Computed values

CsCl-type InRh in Pm$\bar{3}$m, #221 by revTPSS -> mean atomic volume 16 Å³/atom [observed: volume 16.32 Å³/atom (diffraction)]
Ge4SSe7 in C2, +1.5% biaxial strain in the (010) plane by PBE -> mean atomic volume 30 Å³/atom
rock-salt NaH by rSCAN -> mean atomic volume 14 Å³/atom [observed: volume 14.53 Å³/atom (diffraction)]
TiSiC$_2$ in P$\bar{4}$m2, #115 by MACE-MPA-0 (machine-learned potential) -> mean atomic volume 12 Å³/atom
ZrMoSi$_4$ in P2, #3 by PBE -> mean atomic volume 15 Å³/atom
S in P3121 by PBEsol -> mean atomic volume 25 Å³/atom [observed: S (Fddd): volume 25.52 Å³/atom (diffraction)]
Ba$_8$Sb$_4$OH$_2$ in I4/mmm, #139, -2.4% biaxial strain in the (001) plane by PBEsol -> mean atomic volume 32 Å³/atom
Rb$_3$NbO$_8$ in I$\bar{4}$2m, #121, -1.5% biaxial strain in the (100) plane by r2SCAN -> mean atomic volume 16 Å³/atom
β′-AuZn by SevenNet-l3i5 (machine-learned potential) -> mean atomic volume 16 Å³/atom [observed: volume 15.48 Å³/atom (diffraction)]
ZrNBr in Pmmn, #59, -1.6% biaxial strain in the (001) plane by r2SCAN+D3(BJ) -> mean atomic volume 21 Å³/atom [observed: unstrained ZrNBr (Pmmn): volume 21.37 Å³/atom (diffraction)]
Ga$_5$AlAsSb$_5$ in Cm, #8 by RPBE -> mean atomic volume 30 Å³/atom
La2AgCuAs4 in No. 115 by MACE-MPA-0 (machine-learned potential) -> mean atomic volume 22 Å³/atom